Computed values

Compound  Symmetry  System  Method  Remark  Result  expt.
wurtzite ZnO  P63mc  +3.6% biaxial strain in the (0001) plane, other dimensions held  PBEsol  -  ⟨d$_{NN}$⟩ 2.021 Å; minimum distance from O to its nearest neighbors 2.021 Å; longest O–neighbour distance in the first coordination sphere 2.025 Å  -
CoCuAl$_{3}$  P3m1, no. 156  -  PET-OMat-S (machine-learned potential)  -  volume 14.2 A^3/atom  -
LaIrSi$_{3}$  I4mm, no. 107  -2% isotropic strain within the (001) plane  PBEsol  -  density of states N(E) averaged over approximately E$_{F}$ ± 0.2 eV 0.309 states/eV per atom; direction-averaged Drude plasma frequency 3.919 eV; unscreened plasma energy in the basal plane 4.011 eV; c-axis Drude plasma frequency 3.728 eV; orientationally averaged ρλ figure of merit 19.35 10⁻¹⁶ Ω m²; ab-plane ρ × λ 18.87 10⁻¹⁶ Ω m²  -
LiI  P63mc  -  PET-OMAD-S (machine-learned potential)  without LO-TO splitting  highest optical phonon frequency at Γ 297 cm⁻¹  LiI (Fm-3m): highest zone-centre phonon 144 cm⁻¹ (film, far-infrared transmission)
rock-salt LaS  Fm-3m  -1.6% biaxial strain in the (001) plane  PBE  -  volume 24.7 A^3/atom  unstrained LaS (Fm-3m): volume 24.24 Å³/atom (diffraction)
WRuSi  F$\bar{4}$3m, no. 216  -  PET-OMat-S (machine-learned potential)  -  volume 16.5 A^3/atom  -
TaNb$_{2}$  I4/mmm, no. 139  in the TaMo$_{2}$ lattice  r2SCAN  -  orientationally averaged ρλ figure of merit 4.257 10⁻¹⁶ Ω m²; ab-plane ρ × λ 3.954 10⁻¹⁶ Ω m²; c-axis resistivity–mean free path product 5.025 10⁻¹⁶ Ω m²; isotropic Poisson ratio (VRH) 0.399; polycrystalline longitudinal elastic wave velocity v$_{l}$ 5.181 km/s; polycrystalline transverse sound velocity 2.124 km/s  -
HfTa$_{2}$C$_{3}$  P$\bar{3}$m1, no. 164  -  PET-OMat-S (machine-learned potential)  -  bulk modulus B 281 GPa  -
antifluorite Mg2Sn  Fm-3m  -  PBEsol  doubtful  density of states N(E) averaged over approximately E$_{F}$ ± 0.2 eV 0.080 states/eV per atom  -
6H-SiC  P63mc  -1.5% uniaxial strain along [0001]  PBEsol  -  calculated VBM–CBM gap 1.83 eV  unstrained SiC (6H, P63mc): band gap 3.0 eV (298 K)
YSc$_{2}$InN$_{4}$  Cmmm, no. 65  -  r2SCAN  -  volume 12.6 A^3/atom  -
MoW$_{2}$  I4/mmm, no. 139  -  SCAN  -  volume 15.5 A^3/atom  -